AuSn3 (Pm-3m, No. 221) was studied in DFT (PBEsol), where its incompressibility equals 71 GPa.
Within DFT (PBE), Ga2PAs (P3m1, No. 156) is found to have a V/N of 22.2 Å^3/atom.
Within PBE+D3, cubic perovskite caesium cadmium fluoride (Pm-3m, No. 221) is found to have an electron effective mass of 0.41 mₑ.
GaAlP2 (P-4m2, No. 115) (ε_biax = +1.2% in the (110) plane) was studied in PBEsol on HSE06 bands + spin-orbit coupling, where its isotropic average of the electron mobility at T = 300 K equals 355.0 cm² V⁻¹ s⁻¹, its average electron mobility in the strained plane at 300 K equals 463.4 cm² V⁻¹ s⁻¹, its directionally averaged hole mobility at 300 K equals 250.6 cm² V⁻¹ s⁻¹, its in-plane averaged hole mobility μ_h (strained plane, T = 300 K) equals 224.1 cm² V⁻¹ s⁻¹ and its μ_h (300 K, perpendicular to the strained plane) equals 303.6 cm² V⁻¹ s⁻¹.
Hf2Ge (I4/mcm, No. 140) (ε_biax = +0.75% in the (001) plane) was studied in DFT (PBEsol), where its mean density of states in a window of roughly ±0.2 eV centred on E_F equals 0.396 states/eV per atom, its direction-averaged ω_p equals 3.738 eV, its ħω_p,ab equals 2.808 eV, its ħω_p,c equals 5.114 eV, its bulk resistivity × MFP, directional mean equals 18.08 10⁻¹⁶ Ω m² and its product of resistivity and electron mean free path in the ab plane equals 29.10 10⁻¹⁶ Ω m².
Within DFT (PBEsol), rhombohedral Al4C3 (R-3m) (at 12 GPa) is found to have a modulus of rigidity (Hill average) of 124.5 GPa, an E_VRH of 312.0 GPa, a c11 of 394.0 GPa, a c12 of 166.7 GPa and a c13 of 81.52 GPa.
Measurements on BP (F-43m) find a smallest direct gap of 4.25 eV (film, photo- and electroreflectance). Within r2SCAN meta-GGA, wurtzite boron monophosphide (at 4 GPa) is found to have a calculated minimum direct band gap of 2.944 eV.
Within MACE-MPA-0 (machine-learned potential), Au5Sn (R32) (+1.6% uniaxial strain along [0001]) is found to have a strain energy per atom of 0.415 meV atom⁻¹ and a tension-positive uniaxial stress of 0.422 GPa.
GaBP2 (P3m1, No. 156) (ε_biax = +3% in the (0001) plane) was studied in MACE-MPA-0+D3(BJ) (machine-learned potential), where its strain energy per atom equals 13.30 meV atom⁻¹ and its mean in-plane stress σ_∥ (positive = tensile) equals 4.600 GPa.
Within DFT (PBEsol), IrRhCu2 (P3m1, No. 156) is found to have an incompressibility of 239 GPa.
When SiO2 (P42/mnm) is measured, the volume is 7.77 Å³/atom (diffraction). rutile-type silicon(IV) oxide was studied in PET-OMAD-S (machine-learned potential), where its V/N equals 7.9 Å^3/atom.
Within DFT (PBE), InAlP2 (P3m1, No. 156) (ε_biax = -3% in the (0001) plane) is found to have an electron effective mass of 0.36 mₑ.